DFT results

compound & space group & case & measured & functional & remark & result \\
\hline
rhombohedral Pb3Ti3WO12 & R3 & - & - & DFT-PBEsol & - & enthalpy of formation -2.3 eV per atom \\
MgCo6Ge6 & P6/mmm & - & volume 13.27 Å³/atom (diffraction) & DFT-PBE & - & cell volume per atom 13 Å3/atom \\
orthorhombic ordered In0.25Ga0.75As & Amm2 & under biaxial strain of +4.5% in the (001) plane, other dimensions fixed & - & DFT (r2SCAN) & - & E(ε) − E(0) 40.99 meV/atom; mean in-plane stress (negative in compression) 5.504 GPa \\
Ga4TeSeS2 & Pm & - & - & DFT-PBEsol & - & crystal density 4.455 g/cm³; average nearest-neighbor distance 2.377 angstrom; lattice constant a 5.814 angstrom; b lattice parameter 3.820 angstrom; c-axis lattice parameter 9.224 angstrom; conventional unit-cell parameter β 91.04 deg \\
monoclinic ScNbNi2 & Pm & under uniaxial strain of +1.5% in the [001] direction & - & DFT-PBE & - & N(E) within ~0.2 eV of E_F 0.795 states/eV per atom; ⟨v_F⟩ 1.944 10⁵ m/s; E(ε) − E(0) 0.569 meV/atom; tension-positive uniaxial stress 0.781 GPa \\
monoclinic ZrCl4 & P2/c & under uniaxial strain of -3% in the [010] direction & unstrained ZrCl4 (P2/c): volume 27.82 Å³/atom (diffraction) & MACE-MPA-0+D3(BJ) (machine-learned potential) & - & cell volume per atom 28 Å3/atom \\
hexagonal Na6SbBi & P-6m2 & - & - & PET-MAD-S 1.6 (machine-learned potential) & - & cell volume per atom 30 Å3/atom \\
RhCu & P-6m2 & - & - & DFT-PBEsol & - & cell volume per atom 13 Å3/atom \\
trigonal K4Au6S5 & P31m & - & - & PET-OMat-S (machine-learned potential) & - & enthalpy of formation -0.7 eV per atom \\
anti-CdCl2-type Cs2O & - & under biaxial strain of +2% in the (0001) plane, other dimensions fixed & - & DFT-PBEsol & without LO-TO splitting & maximum zone-center phonon frequency (no LO-TO splitting) 274 1/cm \\
tetragonal CoCu5 & P4/mmm & - & - & RPBE & - & cell volume per atom 12 Å3/atom \\
orthorhombic ordered Ba0.5Ca0.5H2 & Pmn21 & - & - & DFT-PBE & - & cell volume per atom 15 Å3/atom \\
tetragonal SrSbSe2F & P4/nmm & -2.4% (001) biaxial strain & - & PBE+D3(BJ) & - & ε_⊥ (normal to the (001) plane) 2.105 % \\
α-cristobalite SiO2 & - & +3% (110) biaxial strain & unstrained SiO2 (quartz, P3121): band gap 9.0 eV (approximate) & hybrid DFT (HSE06) & - & calculated band-gap energy 7.5 eV \\
Fe2PCl & - & freestanding sheet & - & DFT-PBEsol & - & average nearest-neighbor distance 2.293 angstrom; vertical distance between the top and bottom atoms 3.149 angstrom; lattice constant a 3.413 angstrom; mean P-site bond distance (CN = 4) 2.264 angstrom \\
Hg2STe & R3m & - & - & r2SCAN+rVV10 & - & N(E) within ~0.2 eV of E_F 0.054 states/eV per atom \\